Computed values

PBE+U predicts that LaAgVO4 in P4/nmm has a lattice parameter along the a axis of 3.972 Å and a c-axis length of 12.50 Å. PBE+D3(BJ) predicts that TiS₂ in #164 (under biaxial strain of -3% in the (0001) plane) has a strain along the (0001) plane normal of 1.257 %. revTPSS predicts that Ni₃Co₃Mn₂ in #115 has a density of states N(E) averaged over approximately EF ± 0.2 eV of 1.273 states/eV per atom, a near-EF spin polarization of -3.67 % and a largest local spin magnetic moment μ_spin of 3.122 Bohr magnetons. MACE-MPA-0 (machine-learned potential) gives ZrY₂SiO₇ in #8 a ΔEf of -3.45 eV atom⁻¹. EAM (force field) gives Al₂CuPt in #10 (under biaxial strain of -1.5% in the (001) plane) (remark: doubtful: it relaxed to a cell whose proportions differ from the given one's by over 8%) an elastic strain energy of 5.245 meV per atom and an avg. in-plane stress (+ = tension) of -3.964 GPa. PET-MAD-S 1.6+D3(BJ) (machine-learned potential) predicts that BiSbTe₃ in #160 ([112̄0] axis strained uniaxially by +0.75%) has a volume of 34.0 A^3/atom. HSEsol predicts that a freestanding sheet of GeSnS₂Se₂ has an electron affinity χ of 5.42 eV. DFT (PBE) gives FeOsSb₃As in #6 (remark: doubtful: it includes the strain energy of another functional's geometry) a ΔEf of -0.03 eV atom⁻¹. DFT (PBE) gives Al₂GaAs₃ in #44 a lattice parameter along the a axis of 4.057 Å, a lattice constant b of 12.17 Å, a c-axis length of 5.731 Å, a crystal density of 4.091 g/cc and a mean nearest-neighbour distance of 2.481 Å. In the lab, TiSrO3 (Pm-3m) shows a volume of 11.85 Å³/atom (diffraction). DFT (PBEsol) gives TiSrO₃ in #38 a volume of 11.9 A^3/atom. DFT (r2SCAN) gives Hg₂H in #164 a density of states N(E) averaged over approximately EF ± 0.2 eV of 0.213 states/eV per atom and a mean carrier speed at the Fermi energy of 10.90 10⁵ m/s. DFT (PBE) gives GaIn₃P₄ in #115 (under biaxial strain of -1.6% in the (001) plane) a strain along the (001) plane normal of 1.580 %. rigid-ion Morse (force field) gives Ba2CaSn3O9 in Amm2 (remark: doubtful) a lowest q = 0 optical phonon frequency ν_opt (minus sign if imaginary) of -45.60 cm^-1. DFT (PBE) predicts that Cu₇InO₄ in #12 (under biaxial strain of +3.6% in the (001) plane) has a theoretical direct band gap of 0.712 eV. PBE+D3(BJ) predicts that Mo2Se3Te in P3m1 (+1.2% biaxial strain in the (0001) plane) has a strain along the (0001) plane normal of -0.486 %. PET-OMat-S (machine-learned potential) predicts that Ga₂Zn₂C₃ in #160 has a ΔEf of 0.80 eV atom⁻¹. In experiments on In6Se7 (P21/m), a = 9.433 Å (on the paper's own axes). DFT (r2SCAN) gives In₆Se₇ in #11 ([100] axis strained uniaxially by +1%) a lattice parameter along the a axis of 9.620 Å, a lattice constant b of 4.086 Å, a c-axis length of 17.85 Å, a crystal density of 5.987 g/cc, a mean nearest-neighbour distance of 2.727 Å and a shortest center-to-vertex distance in the Se coordination polyhedron of 2.656 Å. Experiment gives BN (P-6m2) an optical gap of 6.04 eV (deep-UV cryogenic micro-photoluminescence of the exciton). DFT (r2SCAN) predicts that BN in #187 (relaxed from P6̄m2) has a theoretical band gap of 4.94 eV. In experiments on WO3 (P21/c), the band gap is 2.6 eV (n-type). DFT (PBE) predicts that WO3 in Pm-3m (-2% uniaxial strain along [110]) has a theoretical band gap of 0.58 eV. SevenNet-0 (machine-learned potential) gives Al₂Ga₃BN₆ in #8 (remark: without LO-TO splitting) a maximum zone-center phonon frequency (no LO-TO splitting) of 822 cm^-1. DFT (PBEsol) predicts that AgCuAl in P3m1 has a volume of 14.5 A^3/atom. Measurements on Si0.75Ge0.25 (diamond-type random alloy, Fd-3m) find a highest zone-centre phonon of 502 cm⁻¹ (film, 300 K, Raman scattering). GFN1-xTB (tight binding) predicts that GeSi₃ in #115 (under biaxial strain of -1.5% in the (100) plane) (remark: without LO-TO splitting) has a maximum zone-center phonon frequency (no LO-TO splitting) of 459 cm^-1. r2SCAN+D3(BJ) gives Mg₄Hg₂Se₃Te₃ in #156 a ΔEf of -0.88 eV atom⁻¹. DFT (PBE) predicts that MoWSe₄ in #59 (under biaxial strain of +1% in the (010) plane) (remark: doubtful: the k-points may have missed a band edge, or a crossing of bands) has an effective mass of electrons of 0.80 m_e.